Computed values

* trigonal Nb2CN in P3m1: optB88-vdW theoretical band gap 0.0 eV
* rhombohedral InGa2P3 in R3: HSE06@PBE theoretical band gap 1.5 eV
* HfSiO4 in F-43m: GGA-PBEsol theoretical band gap 4.9 eV [expt.: HfSiO4 (amorphous): band gap 6.0 eV]
* germanium, at 1.5 GPa: GGA-PBE theoretical band gap 0.3 eV
* LaO in Fm-3m: GGA-PBEsol theoretical band gap 0.0 eV [expt.: band gap 0 eV (NaCl type, metallic, no gap)]
* tetragonal ordered Cd0.5Zn0.5S in P-4m2, +0.5% biaxial strain in the (110) plane: RPBE theoretical band gap 1.5 eV
* zinc-blende GaN in F-43m: HSE theoretical band gap 2.9 eV [expt.: band gap 3.23 eV (zincblende, direct, modulated photoreflectance)]
* La2MoSbSe2 in P-4m2, at 1 GPa: LDA theoretical band gap 0.0 eV
* monoclinic tantalum pentoxide in C2/m: GGA-PBEsol theoretical band gap 3.1 eV [expt.: Ta2O5 (phase not stated): band gap 4.0 eV (approximate)]
* trigonal zinc silicon nitride in P3m1, +1.5% shear strain between [11-20] and [1-100]: PBE0@PBE theoretical band gap 2.7 eV
* orthorhombic Re3B in Cmcm, +2% uniaxial strain along [100]: GGA-PBE theoretical band gap 0.0 eV [expt.: unstrained Re3B (Cmcm): band gap 0 eV (a metal, no gap)]
* cubic magnesium telluride in F-43m: HSE06+D3(BJ) theoretical band gap 3.3 eV [expt.: band gap 3.6 eV]
* YAP (yttrium orthoaluminate): r²SCAN theoretical band gap 6.4 eV
* rhombohedral Ti2Mo2C3 in R3m: GGA-PBEsol theoretical band gap 0.0 eV
* Ca2HgSb in Fm-3m, +3% biaxial strain in the (111) plane, other dimensions held: GGA-PBEsol theoretical band gap 0.0 eV
* tetragonal PbHfO2S in P4/mmm, at 5 GPa: HSE06@PBE theoretical band gap 1.9 eV
* cubic germanium telluride: PBE0 (remark: doubtful: the step to a band edge, which was taken from another method's bands, may not hold here) theoretical band gap 1.2 eV [expt.: GeTe (amorphous): optical gap 0.7 eV (amorphous)]
* monoclinic HfSSe in C2/m, +1.5% shear strain between [010] and [001]: GW (G0W0 from PBE) theoretical band gap 1.1 eV
* tetragonal CaCd2 in I4/mmm: MS2 theoretical band gap 0.0 eV
* rhombohedral Pb3Ge3WO12 in R3, +2% biaxial strain in the (0001) plane, other dimensions held: GGA-PBEsol theoretical band gap 3.7 eV
* monoclinic lanthanum tantalate in P2/c, -0.5% uniaxial strain along [001]: r2SCAN+rVV10 theoretical band gap 4.4 eV
* rhombohedral ordered MnNi2In0.5Ga0.5 in R-3m, -1.2% uniaxial strain along [1-100]: r²SCAN theoretical band gap 0.0 eV
* TaNb4N5 in Amm2, +1.6% biaxial strain in the (001) plane: GGA-PBEsol theoretical band gap 0.0 eV
* trigonal PbZrNSb in P3m1: LAK theoretical band gap 0.0 eV